formula & symmetry & case & theory & remark & result & lab value \\
\hline
PtNi4 & R-3m & - & EAM (force field) & - & Hill shear modulus 67.25 GPa; E$_{Hill}$ 179.3 GPa; single-crystal elastic constant C11 289.6 GPa; single-crystal elastic constant C12 137.8 GPa; single-crystal elastic constant C13 115.2 GPa; single-crystal elastic constant C33 295.6 GPa & - \\
SbInSeTe$_2$ & No. 160 & - & PBE+D3(BJ) & - & ΔE$_f$ -0.3 eV/atom & - \\
aluminium antimonate (AlSbO$_4$) & No. 154 & - & DFT (PBEsol) & - & volumetric mass density 3.838 g/cc; average nearest-neighbor distance 1.781 Å; a 5.192 Å; lattice parameter c 11.83 Å; mean Sb-site bond distance (CN = 4) 1.883 Å & - \\
In$_3$As$_2$P & No. 156 & - & HSE06 hybrid DFT & - & calculated bandgap 0.7 eV & In3As2P (alloy, F-43m): band gap = 0.7 eV (0 K, transmission edge and photoluminescence) \\
ordered GeSb$_2$Se$_{1.5}$Te$_{2.5}$ & No. 160 & - & r2SCAN+rVV10 & - & atomic volume 28 Å^3/atom & - \\
Pd$_6$Ge$_2$Si & No. 174 & +1.5% (0001) biaxial strain, out-of-plane dimension fixed & BLYP & - & electronic density of states near the Fermi level (within about 0.2 eV) 0.225 states/eV per atom & - \\
willemite-II trisilicon tetranitride & No. 220 & - & DFT (PBE) & - & calculated lowest direct bandgap 4.227 eV & Si3N4 (Fd-3m): band gap = 5.05 eV \\
MgCdCu4Si2Se8 & Pm & +2% biaxial strain in the (001) plane & DFT (PBEsol) & - & a 6.633 Å; b lattice parameter 8.115 Å; lattice parameter c 6.619 Å; volumetric mass density 5.028 g/cc; average nearest-neighbor distance 2.374 Å; smallest first-neighbour distance of cadmium 2.637 Å & - \\
BeCd$_2$HgSe$_4$ & No. 6 & - & revPBE & - & ΔE$_f$ -0.5 eV/atom & - \\
Mn$_2$ZrSnO$_6$ & No. 146 & - & DFT (PBEsol) & - & ΔE$_f$ -2.1 eV/atom & - \\
Sr$_2$BiNbO$_6$ & No. 25 & lattice fixed to that of Ba$_2$BiNbO$_6$ & HSE06@PBE & - & calculated bandgap 2.8 eV & - \\
Al2NP & P3m1 & -1% biaxial strain in the (0001) plane & DFT (PBEsol) & without LO-TO splitting & maximum zone-center phonon frequency (no LO-TO splitting) 645 cm-1 & - \\
MgHgZnS$_3$ & No. 156 & -0.8% (0001) biaxial strain & DFT-LDA & - & energy difference ΔE with respect to the unstrained lattice 1.077 meV/atom; average in-plane stress (σ$_{xx}$ + σ$_{yy}$)/2 (tensile > 0) -0.874 GPa & - \\
NaYbSe$_2$ & No. 166 & - & DFT (PBEsol) & 4f levels left out & calculated bandgap 1.8 eV & band gap = 1.9 eV (optical absorption) \\
TiNiSi$_2$ & No. 123 & +3% (001) biaxial strain, out-of-plane dimension fixed & DFT-LDA & - & lowest optical phonon frequency at Γ (imaginary shown as negative) 67.38 cm-1 & - \\
ScTaGe$_4$ & No. 22 & -0.8% uniaxial deformation along [100] & PET-OMat-S (machine-learned potential) & - & atomic volume 17 Å^3/atom & - \\
GeSi$_2$ & No. 119 & +2% uniaxial deformation along [001] & GW (G0W0@PBE) & - & calculated lowest direct bandgap 1.209 eV & - \\
rutile-type tungsten(IV) oxide & - & -2.4% (001) biaxial strain & DFT (PBEsol) & doubtful & electronic density of states near the Fermi level (within about 0.2 eV) 0.289 states/eV per atom & - \\
KAuO$_5$ & No. 72 & - & DFT (PBE) & - & atomic volume 18 Å^3/atom & - \\
Na2Cu2SeTe & P4mm & - & DFT (PBEsol) & - & m$_e$* 0.07 m0 & - \\
ZrSn3S7Te & R3m & - & DFT (PBE) & doubtful: the gap is so narrow that the bands may be inverted & m$_e$* 0.59 m0 & - \\
ordered Sn$_{1.5}$Ge$_{0.5}$SiN$_4$ & No. 44 & - & DFT (PBEsol) & - & largest Si–ligand distance in the first coordination shell 2.039 Å & - \\
gallium monosulfide (GaS) & - & freestanding sheet, +1.6% in-plane uniaxial strain perpendicular to the shortest lattice vector, other dimensions fixed & DFT (PBE) & - & ionization potential (IP) 6.2 eV & - \\
Mg$_3$Mn$_{20}$B$_6$ & No. 225 & - & DFT (PBE) & - & ΔE$_f$ -0.1 eV/atom & - \\